Calculated properties

Formula, Symmetry, Case, Method, Remark, Result, measured
Ti2Pt2AlAs, Pmn2_1, "neutral As on the Al site (As_Al), vs. pure elements, 24 atoms/cell", PBE, doubtful: it includes the strain energy of another functional's geometry, defect formation energy 0.48 eV, -
MnCoCuAl(110) slab, P4mm, slab thickness = 4.2 Å, PBE, not the ground state, ⟨dNN⟩ 2.455 angstrom; z_max − z_min of the slab's atomic positions 2.420 angstrom; separation of the closest pair of atoms 2.395 angstrom, -
In4AlSb5, Cm, -, r2SCAN, -, harmonic mean of the directional hole effective masses 0.066 m_e, -
Sc3AlN4, C2/m, "neutral Sc-on-Al antisite, 32-atom cell", HSE06+D3(BJ), -, calculated widest band gap in the vicinity of the Fermi level 1.197 eV; calculated highest occupied to lowest unoccupied eigenvalue gap 1.197 eV, -
LaAuGe, P6_3mc, "neutral La-site vacancy (V_La), 24-atom host supercell", PBE, -, density of states N(E) averaged over approximately EF ± 0.4 eV 0.451 states/eV per atom, -
HgZn4As3, P4/mmm, "neutral As on the Hg site (As_Hg), 32-atom host supercell", WC, -, density of states N(E) averaged over approximately EF ± 0.4 eV 0.231 states/eV per atom, -
Si3Ge2Sn(100) slab, Imm2, 6.1 Å thick hydrogen-passivated film, HSE06, -, ionization potential (IP) 5.02 eV, -
O1-nickel dioxide, P-3m1, "2D sheet, 2L", r2SCAN+rVV10, -, ionization potential (IP) 8.53 eV, -
carbon dioxide (CO2), P6_222, -, PBE, -, formation energy per atom -0.61 eV/atom, -
AlPS2Se2, P-4, -, PBE+D3(BJ), -, calculated widest band gap in the vicinity of the Fermi level 1.679 eV; calculated highest occupied to lowest unoccupied eigenvalue gap 1.679 eV, -
silver aluminate (AgAlO2), Pna2_1, "(010) facet, slab thickness = 6.9 Å", RPBE, doubtful: it includes the strain energy of another functional's geometry, specific surface energy 1.19 J/m2, -
arsenic triselenide (As2Se3), P2_1/c, -, r2SCAN, "doubtful: the k-points may have missed a band edge, or a crossing of bands", CBM effective mass 0.53 m_e, As2Se3 (phase not stated): electron mass 0.36 m_e
LiBC5, Amm2, -, PET-OMat-S (machine-learned potential), -, bulk elastic modulus 129 GPa, -
antifluorite Mg2Sn, Fm-3m, -, SevenNet-l3i5 (machine-learned potential), -, V/N 26.4 Å^3/atom, volume 25.73 Å³/atom (diffraction)
SrPdPt4, P-6m2, -, MACE-MPA-0 (machine-learned potential), -, "GH 58.82 GPa; Young's modulus (Voigt–Reuss–Hill average) 155.9 GPa; highest zone-center phonon frequency of the computed cell 188.7 cm⁻¹; energy of mixing ΔE_mix (reference states: SrPt5 and SrPd5, both in space group P6/mmm) -14.92 meV atom⁻¹; Poisson's ratio (Voigt–Reuss–Hill average) 0.325; longitudinal acoustic velocity (polycrystalline average) 4.005 km/s", -
ordered InSe0.75S0.25, Pm, "2D sheet, 2L", PBE+D3(BJ), -, harmonic mean of the directional hole effective masses 1.837 m_e, -
AlB3N4, P6_3mc, -, r2SCAN, -, calculated density 3.436 g/cc; ⟨dNN⟩ 1.617 angstrom; lattice parameter a 5.430 angstrom; c-axis lattice parameter 4.369 angstrom; average distance between Al and its 4 nearest neighbours 1.814 angstrom; average distance between B and its 4 nearest neighbours 1.606 angstrom, -
Sb4AsTe4Br, -, "neutral Te-site vacancy (V_Te) (site 1 of 4) in a sheet, 20-atom host supercell", PBEsol, -, "thickness t measured between outermost atomic centres 7.542 angstrom; avg. 1NN radial relaxation around the defect (+ outward, − inward) -0.242 angstrom; maximum host-atom displacement 0.629 angstrom", -
t-platinum dibismuthide, -, "Pb atom occupying a Bi lattice site (Pb_Bi) (site 3 of 3), 5.56% Pb doping", PBE, -, density of states N(E) averaged over approximately EF ± 0.4 eV 0.434 states/eV per atom, -
Sc5AlN6(100) slab, C2/m, slab thickness = 6.7 Å, PBE, -, calculated smallest valence-to-conduction band gap at the same k-point 0.470 eV, -
ordered W0.25Mo0.75S2, Pmm2, -, PBE+D3(BJ), -, lattice parameter a 3.150 angstrom; unit-cell edge length b 12.09 angstrom; c-axis lattice parameter 5.456 angstrom, -
FeNiSn2, P6/mmm, -, PBE, -, V/N 18.0 Å^3/atom, -
theta-tantalum nitride(11-20) slab, P-6m2, slab thickness = 4.4 Å, PBEsol, -, specific surface energy 3.52 J/m2, -
CsHgSb, P6_3/mmc, "Sn atom occupying a Sb lattice site (Sn_Sb), 25% Sn doping", r2SCAN+D3(BJ), "doubtful: the moment doesn't fit the electron count, so bands are partly filled on this k-mesh", calculated highest occupied to lowest unoccupied eigenvalue gap 0.000 eV, -
Mg2GaVP4, I-4, "neutral vanadium on the Mg site (site 1 of 2), 32-atom host supercell", r2SCAN+D3(BJ)-ATM, -, total magnetization of the cell 3 μ_B; highest spin moment of any atom 1.584 μ_B, -
Y4S3O3, Pnc2, -, r2SCAN, -, formation energy per atom -2.96 eV/atom, -
Si2CGe(11-20) slab, R3m, slab thickness = 8.3 Å, LDA, "doubtful: the cell, or its vacuum, may be too small for this result", specific surface energy 0.73 J/m2, -
Ga3As2Sb, Imm2, "(010) surface, 18.6 Å film", r2SCAN, -, electron affinity χ 3.94 eV, -
TiCoSi, P-62m, -, MACE-MPA-0 (machine-learned potential), -, formation energy per atom -0.80 eV/atom, -
Cd4Hg2SSe5, P3m1, "neutral Se-on-Hg antisite (next to 1 S and 3 Se), 36-atom cell, from the pure elements", vdW-DF-cx, doubtful: it includes the strain energy of another functional's geometry, defect formation energy 1.78 eV, -
white tin (tin), -, "(110) facet, slab thickness = 10.3 Å", PBEsol, -, specific surface energy 0.65 J/m2, Sn (I41/amd): mean surface energy 0.685 J/m² (at the melting point)
ordered Ge0.5SiSn0.5C(11-20) slab, P3m1, slab thickness = 7.0 Å, PBE, -, ionization potential (IP) 4.28 eV, -